{"compound": "ordered Al₀.₂₅In₀.₇₅N", "space_group": "No. 215", "method": "r2SCAN", "volume [Å³ per atom]": 14}
{"compound": "BaMg2PAs", "space_group": "P3m1", "method": "LDA", "volume [Å³ per atom]": 25}
{"compound": "NbPd", "space_group": "No. 129", "method": "PBEsol", "volume [Å³ per atom]": 16}
{"compound": "TaGaB", "space_group": "P21/m", "method": "MACE-MPA-0 (machine-learned potential)", "volume [Å³ per atom]": 13}
{"compound": "CaLa₂Zn", "space_group": "No. 123", "method": "r2SCAN+SOC", "volume [Å³ per atom]": 34}
{"compound": "BiIn₂P", "space_group": "No. 156", "method": "BEEF-vdW", "volume [Å³ per atom]": 34}
{"compound": "rhombohedral perovskite GaLaO₃", "method": "PBEsol", "volume [Å³ per atom]": 12, "experiment": "volume = 11.91 Å³/atom (diffraction)"}
{"compound": "Li2Al2SeTe3", "space_group": "C2", "method": "r2SCAN", "volume [Å³ per atom]": 28}
{"compound": "In₃S₆Sc₂Y", "space_group": "No. 12", "method": "r2SCAN+SOC", "volume [Å³ per atom]": 24}
{"compound": "ordered Ba₀.₅Sr₀.₅O₂", "space_group": "No. 65", "method": "r2SCAN", "volume [Å³ per atom]": 15}
{"compound": "Nb₂O₇Sr₂", "space_group": "No. 12", "method": "MACE-MPA-0 (machine-learned potential)", "volume [Å³ per atom]": 19, "experiment": "Nb2O7Sr2 (Cmc21): volume = 13.58 Å³/atom (diffraction)"}
{"compound": "Mg2SrO3", "space_group": "P-3m1", "method": "r2SCAN", "volume [Å³ per atom]": 12}